DFT results

Task: estimate the r²SCAN result for orthorhombic Yb4SiSe3 [Fmmm].
Answer: unit cell dimension a 8.217 Å, b 8.220 Å, lattice constant c 11.69 Å, ρ_calc 8.055 g cm⁻³ and avg. NN distance rNN 2.898 Å

Q: What does MS0 give for Ag2VPO6 [C2/m]?
A: The calculated smallest valence-to-conduction band gap at the same k-point is 2.137 eV.

Q: What does r²SCAN give for rhombohedral AlNiO3 [R3c]?
A: The ρ_calc is 5.083 g cm⁻³, the avg. NN distance rNN is 1.877 Å, the unit cell dimension a is 4.801 Å, the lattice constant c is 13.12 Å and the avg. NN distance at the Al site (6 neighbors) is 1.908 Å.

Task: estimate the rVV10 result for Sb2Se2Te [R-3m] (remark: doubtful: the gap is so narrow that the bands may be crossed or inverted).
Answer: calculated smallest valence-to-conduction band gap at the same k-point 0.130 eV

Task: estimate the PET-OMat-S (machine-learned potential) result for Nd3FeSn [Pm-3m].
Answer: longitudinal sound speed in the polycrystalline material 3.187 km/s, vt (polycrystal) 1.716 km/s and Debye temperature from elastic constants 187.2 K

Task: estimate the HSE06 result for orthorhombic PdNiCuSb [Pmmm].
Answer: density of electronic states g(E) within roughly 0.2 eV on either side of the Fermi level 0.401 states/eV per atom, average band velocity magnitude at EF 7.416 10⁵ m/s, Hill-averaged shear modulus GH 42.02 GPa, VRH-averaged elastic modulus E 115.0 GPa, polycrystalline Poisson's ratio ν (Hill average) 0.369 and longitudinal sound speed in the polycrystalline material 4.478 km/s

Q: What does r2SCAN+rVV10 give for 2H-WTe2 [P63/mmc] (-1.5% uniaxial strain along [11-20]) (remark: doubtful)?
A: The onset energy of strong light absorption (abs. coeff. 10/μm) is 1.492 eV.

Q: What does HSE06 give for InAlBP3 [Imm2]?
A: The calculated smallest valence-to-conduction band gap at the same k-point is 1.285 eV.

Q: What does PBEsol give for monoclinic BaSiN2O8 [C2/m]?
A: The average volume per atom is 10.7 Å^3/atom.

Q: What does HSE06 give for trigonal ordered Cs1.5Rb1.5Bi [P3m1] (biaxially strained by -0.8% in the (0001) plane)?
A: The average volume per atom is 54.9 Å^3/atom.

Q: What does vdW-DF-cx give for monoclinic Sn2GeSe3 [C2/m] (chemically ordered, C2/m) (remark: doubtful: it includes the strain energy of another functional's geometry)?
A: The relative energy vs. Immm ordering is -1.326 meV/atom.

Task: estimate the PBEsol result for orthorhombic BaCu2O3 [Cmmm].
Answer: density of electronic states g(E) within roughly 0.2 eV on either side of the Fermi level 0.300 states/eV per atom

Task: estimate the OFR2 result for orthorhombic ordered AlP0.5As0.5 [Pmn21] (+2.4% strain applied along the [010] axis).
Answer: average electron effective mass 0.33 mₑ

Q: What does PBEsol give for Cd4HgTe2Se3 [Cm] (remark: doubtful: it relaxed to a cell whose proportions differ from the given one's by over 8%)?
A: The Hill-averaged shear modulus GH is 14.15 GPa, the VRH-averaged elastic modulus E is 38.56 GPa, the C11 is 70.12 GPa, the C12 is 37.47 GPa, the C13 is 32.95 GPa and the C33 is 75.09 GPa.

Q: What does HSE06 give for tetragonal Ca3SbBrCl2 [P4/mmm]?
A: The calculated smallest valence-to-conduction band gap at the same k-point is 2.581 eV, the Hill-averaged shear modulus GH is 21.65 GPa, the VRH-averaged elastic modulus E is 53.26 GPa, the C11 is 75.06 GPa, the C12 is 10.27 GPa and the C13 is 11.46 GPa.

Q: What does r²SCAN give for tetragonal Ta3Cr2Rh [P4/mmm]?
A: The ρ_calc is 13.78 g cm⁻³, the avg. NN distance rNN is 2.657 Å, the unit cell dimension a is 3.106 Å, the lattice constant c is 9.365 Å and the avg. NN distance at the Cr site (14 neighbors) is 2.855 Å.

Task: estimate the HISS result for NiO2 [P63mc].
Answer: calculated electronic band gap 3.07 eV

Q: What does PBEsol give for rhombohedral Pb3Mg2Se5 [R-3m] (biaxially strained by +2% in the (11-20) plane)?
A: The average volume per atom is 25.7 Å^3/atom.

Task: estimate the PBEsol result for AgNi2VS4 [P-42m].
Answer: density of electronic states g(E) within roughly 0.2 eV on either side of the Fermi level 0.806 states/eV per atom, spin polarization around the Fermi energy -45.44 % and maximum site-projected spin moment 0.495 μ_B

Experiment gives TiAu (Pm-3m) a volume of 17.23 Å³/atom (diffraction).
Task: estimate the AM05 result for B2 TiAu [Pm-3m] (remark: doubtful).
Answer: average volume per atom 16.6 Å^3/atom

Q: What does HSE06 give for InCu2SnBi [C2/m]?
A: The density of electronic states g(E) within roughly 0.2 eV on either side of the Fermi level is 0.317 states/eV per atom.

Q: What does MS1 give for cubic CdNbF6 [Fm-3m]?
A: The average volume per atom is 18.8 Å^3/atom.

Task: estimate the r2SCAN+D3(BJ) result for trigonal InGeP [P3m1].
Answer: calculated electronic band gap 0.00 eV

Q: What does optPBE-vdW give for tetragonal FeCo2Sn [P4/mmm] (+1.6% biaxial (001) strain at constant perpendicular cell length)?
A: The calculated electronic band gap is 0.00 eV.

Task: estimate the rVV10 result for orthorhombic CuOI [Pna21].
Answer: average volume per atom 25.3 Å^3/atom

Q: What does r2SCAN+D3(BJ) give for TiW3S7Te [P3m1]?
A: The density of electronic states g(E) within roughly 0.4 eV on either side of the Fermi level is 0.163 states/eV per atom, the Hill-averaged shear modulus GH is 36.85 GPa, the VRH-averaged elastic modulus E is 90.84 GPa, the C11 is 216.5 GPa, the C12 is 54.37 GPa and the C13 is 10.32 GPa.

In experiments on FeO (Fm-3m), the ordered moment is 4.03 μB (for Fe, for the composition Fe₀.₉₉O, at 8 K, by neutron diffraction, on a powder).
Q: What does MS-PBEl give for hexagonal FeO [P63/mmc] (two-up, one-down spin sequence)?
A: The maximum site-projected spin moment is 3.548 μ_B.

Task: estimate the evGW0@r2SCAN result for SnSi4O9 [C2] (at 3 GPa).
Answer: calculated electronic band gap 5.52 eV

Task: estimate the optPBE-vdW result for Nb2CoIrNi8 [P-4m2] (+1.6% uniaxial strain along [100], other dimensions held).
Answer: density of electronic states g(E) within roughly 0.4 eV on either side of the Fermi level 1.068 states/eV per atom, spin polarization around the Fermi energy -25.61 % and maximum site-projected spin moment 1.459 μ_B

Q: What does r²SCAN give for V7Rh [I4/mmm] (-3% biaxial strain in the (001) plane) (remark: doubtful)?
A: The strain energy per atom is 28.25 meV/atom.

Q: What does HSE06+D3(BJ) give for C2H5Cl [P21/c] (at 1 GPa)?
A: The calculated electronic band gap is 7.30 eV.

Q: What does HSEsol give for TaMnAl2 [P4/mmm] (remark: doubtful: it relaxed to a cell whose proportions differ from the given one's by over 8%)?
A: The density of electronic states g(E) within roughly 0.2 eV on either side of the Fermi level is 0.346 states/eV per atom, the spin polarization around the Fermi energy is -35.40 %, the Hill-averaged shear modulus GH is 76.48 GPa, the VRH-averaged elastic modulus E is 188.7 GPa, the C11 is 296.5 GPa and the C12 is 12.90 GPa.